HSE06 gives RbScO₂ (P6₃/mmc, no. 194) a calculated direct gap E_g^dir of 5.56 eV.

r2SCANh gives K₂CuP (Cmcm, no. 63) a calculated direct gap E_g^dir of 1.97 eV, a ρ of 2.75 g/cc and a formation energy ΔE_cp relative to the most competing phases of -29 meV per atom.

HSE06 predicts that alpha-AlF₃ has a calculated direct gap E_g^dir of 10.52 eV. Experiment gives it a band gap of 11.0 eV (approximate value).

HSE06 gives chalcopyrite CuGaSe2 (I-42d) a calculated direct gap E_g^dir of 1.41 eV. When it is measured, the band gap is 1.65 eV (chalcopyrite, 298 K).

HSE06 gives Ag₂BeGeSe₄ (I-4, no. 82) a calculated direct gap E_g^dir of 1.69 eV and a calculated E_g (with SOC) of 1.64 eV.

HSE06 predicts that zinc-blende MgSe has a calculated direct gap E_g^dir of 3.67 eV and a calculated E_g (with SOC) of 3.53 eV. In the lab, it shows a band gap of 4.0 eV (zincblende) and a band gap of 4.05 eV (zinc blende, 300 K).

r2SCAN+D4 predicts that P (C2/m, no. 12) has a calculated direct gap E_g^dir of 3.25 eV. In the lab, P (black phosphorus (orthorhombic layered), Cmce) shows a band gap of 0.29 eV (2 K, photoluminescence).

HSE06 gives KPF6 (R-3) a calculated direct gap E_g^dir of 10.07 eV.